First-principles data

Experiment gives ZrO2 (P42/nmc) a band gap of 5.8 eV (tetragonal).
Q: What does LDA give for zirconium oxide (ZrO2) (#137)?
A: The calculated band gap is 4.04 eV.

Task: estimate the r2SCAN+rVV10 result for Mo1 O9 W2 (#164).
Answer: calculated band gap 0.62 eV

Q: What does PBEsol give for a film with its surfaces parallel to the (100) planes of Mg1 Pb1 (about 11 Å thick, orientation given in the ordered crystal's axes, with indium in place of the outermost magnesium) (remark: doubtful: the result may have an error that comes from the set-up or the analysis)?
A: The distance from a replaced site to the nearest atom of the rest of the film is 3.199 Å.

Task: estimate the r2SCAN result for a neutral Hg vacancy (next to 1 S and 3 Te) in Hg2STe (P63mc) (32-atom cell, from the pure elements).
Answer: formation energy 1.19 eV

Task: estimate the LDA result for C3 Si2 (001) (#12) (thickness t = 12.7 Å) (remark: doubtful: it includes the strain energy of another functional's geometry).
Answer: surface energy 1.70 J/m2

In the lab, the (110) surface of GaP (F-43m) shows an ionisation energy of 5.98 eV (single crystal, (110) face, 1x1 surface).
Q: What does PBE give for the (110) surface of zinc-blende GaP (F-43m) (15.6 Å film)?
A: The ionization potential is 5.31 eV.

Experimentally, LiGaS2 (orthorhombic Pna21) has a band gap of 4.15 eV (single crystal, optical absorption).
Task: estimate the r2SCAN result for lithium gallium sulfide (LiGaS2) (#160).
Answer: calculated smallest direct gap 1.959 eV

Q: What does PBE give for O_N in Ge1 N4 Si2 (#122) (substitution level 1/16)?
A: The net spin moment of the cell is 0.999 μB and the largest spin moment on one atom is 0.330 μB.

Task: estimate the LDA result for As1 Li1 Mn1 (100) (#129) (thickness t = 7.6 Å) (remark: not the ground state).
Answer: magnetic moment 0.69 μB/atom

Q: What does HSEsol give for an ultrathin sheet of Hf1 O5 Se1 Zr1 (remark: doubtful)?
A: The electron affinity is 3.91 eV.

Task: estimate the MS2 result for the (11-20) surface of GaInAsSb (P3m1) (6.6 Å film).
Answer: calculated smallest direct gap 1.211 eV

Q: What does PBE+D3(BJ) give for an ultrathin sheet of 1T-titanium(IV) selenide (layer count 1)?
A: The formation energy is -1.00 eV/atom.

When SiC (phase not stated) is measured, the work function is 4.4 eV.
Q: What does PBEsol give for the (11-20) face of carborundum (SiC) (#160) (thickness t = 6.2 Å)?
A: The work function is 4.84 eV.

Q: What does r2SCAN+rVV10 give for an ultrathin sheet of Mo1 Pt1 S3 Se1 (#6) (layer count 2) (remark: doubtful)?
A: The ionization potential is 5.91 eV.

Task: estimate the r2SCAN result for Cr2 N2 Nb1 W1 (100) (#129) (thickness t = 9.0 Å) (remark: doubtful: it includes the strain energy of another functional's geometry).
Answer: surface energy 3.27 J/m2

Task: estimate the PBEsol+U result for Ba1 Eu1 O6 Ti2 (#121).
Answer: largest spin moment on one atom 6.680 μB

Task: estimate the WC result for Ga2 In1 P3 (110) (#36) (thickness t = 11.6 Å).
Answer: ionization potential 5.38 eV

Q: What does rev-vdW-DF2 give for Al1 In1 N4 Sc2 (#25)?
A: The hole mass (harmonic mean over directions) is 0.577 m_e.

Task: estimate the PBEsol result for Mo1 Nb1 (#166).
Answer: lattice constant a 4.522 Å, lattice constant c 5.509 Å, density 9.642 g/cm³, mean distance to the nearest neighbour 2.755 Å and mean distance from Mo to its 8 nearest neighbours 2.764 Å

Task: estimate the PBE result for Zn15P2S13 (P1) (far pair).
Answer: shortest distance between the two P atoms 7.374 Å

Task: estimate the PET-OMAD-S+D3(BJ) (machine-learned potential) result for BiSb3Se3Te3 (Cm).
Answer: shear modulus (Hill average) 22.89 GPa, Young's modulus (Hill average) 59.12 GPa and Poisson's ratio (Hill average) 0.291

Task: estimate the PBE result for Ag1 Au3 In1 (#156) (remark: without LO-TO splitting).
Answer: highest zone-center phonon 141 cm-1

Task: estimate the PBEsol result for the (010) surface of W2Mo (Fmmm) (4.5 Å film).
Answer: density of states within about 0.2 eV of the Fermi level 0.973 states/eV per atom

Q: What does PBEsol give for Rh2 Ti1 W1 (#123)?
A: The lattice constant a is 2.783 Å, the lattice constant c is 7.457 Å, the density is 12.58 g/cm³, the mean distance to the nearest neighbour is 2.707 Å and the shortest distance between two atoms is 2.704 Å.